First-principles data

When MoIrRh3Ni3 (space group P-4m2) is calculated with DFT-HSE06, the calculated band gap is 0.00 eV.
In the lab, BiFeO3 (R3c) shows an ordered moment of 3.9 μB (for Fe, give or take 0.2, including the spin that spreads onto neighbouring oxygen, at 5 K, by inelastic neutron scattering, on a single crystal). When rhombohedral bismuth ferrite is calculated with r2SCAN+rVV10, the largest spin moment on one atom is 3.874 μB.
We ran r2SCAN+rVV10 on the (010) surface of NiWO4 (space group P2/c) (5.6 Å film) (remark: not the ground state) and found that its electron affinity is 5.89 eV.
We ran DFT-r2SCAN on Se at the P position in ordered Mg0.5Cd0.5GeP2 (space group I-4, tetragonal) (1 in 16) and found that its lattice constant a is 5.762 Å, its lattice constant c is 10.86 Å, its mean distance from the doped site to its 4 nearest neighbours is 2.605 Å and its change in volume per atom is 1.317 %.
When orthorhombic triiron boride is calculated with DFT-r2SCAN, the net moment is 1.79 μB per atom.
When N substituting for C in Hf2Ru6C (space group Fm-3m) (1 in 4) is calculated with r2SCAN+SOC, the density of states within about 0.4 eV of the Fermi level is 0.894 states/eV per atom.
When Co6HfZr2Si6 (space group Fmmm, orthorhombic) is calculated with DFT-r2SCAN, the energy of formation is -0.74 eV per atom.
When Ta substituting for Nb (site 2 of 4) in Nb4MoCN4 (space group P3m1) (1 in 16) is calculated with TM (remark: doubtful: it includes the strain energy of another functional's geometry), the substitution energy is 0.04 eV.
We ran DFT-r2SCAN on Al at the Ga position in Mg5GaSn (space group P4/mmm, tetragonal) (1 in 8) (remark: doubtful) and found that its density of states within about 0.4 eV of the Fermi level is 0.251 states/eV per atom.
We ran WC on Au at the Pt position (4-fold site) in Ca2Pt3PdAl4 (space group P-4m2, tetragonal) (1 in 12) and found that its density of states within about 0.4 eV of the Fermi level is 0.488 states/eV per atom.
We ran r2SCAN+D3(BJ) on neutral S on the In site (site 3 of 4) in ordered In0.5Ga0.5S0.125Se0.875 (space group Cm, monoclinic) (48-atom cell, from the pure elements) and found that its defect formation energy is 2.44 eV.
When Sn at the Cu position (site 2 of 2) in Cu3SbS4 (space group Pmn2_1, orthorhombic) (1 in 12) is calculated with DFT-PBEsol, the density of states within about 0.4 eV of the Fermi level is 0.439 states/eV per atom.